DFT results

## WNb2CN2 in P-6m2
DFT (PBEsol) results
density: 10.68 g/cm³
mean distance to the nearest neighbour: 2.181 Å
lattice constant a: 2.929 Å
lattice constant c: 8.579 Å
mean distance from the W site to its 6 nearest neighbours: 2.152 Å

## PdZn in P4/mmm, cell parameters taken from NiZn
DFT (PBE) results
density of states within about 0.2 eV of the Fermi level: 0.186 states/eV per atom
mean Fermi velocity: 11.69 10⁵ m/s
shear modulus (Hill average): 105.2 GPa
Young's modulus (Hill average): 285.5 GPa
elastic constant C11: 498.6 GPa
elastic constant C12: 214.6 GPa

## TiSiC2 in P-4m2, -0.8% biaxial strain in the (110) plane
PBEsol on HSE06 bands + SOC results
hole mobility at 300 K (in the strained plane, on average): 184.9 cm²/(V s)

## zinc-blende CdSe in F-43m
DFT (PBEsol) results
Poisson's ratio (Hill average): 0.366
longitudinal speed of sound in a polycrystal: 3.591 km/s
transverse speed of sound in a polycrystal: 1.651 km/s
elastic Debye temperature: 181.9 K
expt.: CdSe (P63mc): Poisson's ratio = 0.37, longitudinal speed of sound = 3.68 km/s (polycrystal, 295 K, ultrasonic pulse-echo), transverse speed of sound = 1.59 km/s, Debye temperature = 180 K

## LiYTe2 in R-3m
DFT-LDA results
elastic Debye temperature: 230.2 K

## ordered Hf0.25Ti0.75H2 in I4/mmm
TPSS results
calculated band gap: 0.0 eV

## wurtzite BeTe in P63mc
DFT (PBEsol) results
elastic constant C33: 138.4 GPa
elastic constant C44: 33.24 GPa
Poisson's ratio (Hill average): 0.225
longitudinal speed of sound in a polycrystal: 4.713 km/s
transverse speed of sound in a polycrystal: 2.808 km/s
elastic Debye temperature: 329.8 K

## B2 CaCd
DFT (PBE) results
elastic constant C44: 28.77 GPa
Drude plasma energy (mean over directions): 6.066 eV
resistivity times mean free path, ρλ (mean over directions): 10.86 10⁻¹⁶ Ω m²
Poisson's ratio (Hill average): 0.255
longitudinal speed of sound in a polycrystal: 3.576 km/s
transverse speed of sound in a polycrystal: 2.051 km/s